DFT results

compound	symmetry	case	functional	volume [Å³ per atom]	observed
Ta<sub>3</sub>Ti<sub>2</sub>W<sub>3</sub>	Immm, orthorhombic	at 16 GPa	PBEsol	15	-
Al<sub>2</sub>CaO<sub>6</sub>Zr	P4/mmm, tetragonal	-	PBEsol	10	-
Kr	Fm-3m, cubic	-	r2SCAN+D4	47	-
Mg6GaAl	P4/mmm	-	HSE06	21	-
Mo2WVSe5Te3	Pm	at 4.5 GPa	rev-vdW-DF2	21	-
Nb3Ru2Mo3	Immm	-	PBEsol	16	-
Cs2KRhF6	Fm-3m	-	optB88-vdW	19	-
L12 Cu<sub>3</sub>Pd	Pm-3m, cubic	-2% uniaxial strain along [111]	PET-OMat-S (machine-learned potential)	13	unstrained Cu3Pd (Pm-3m): volume 12.56 Å³/atom (diffraction)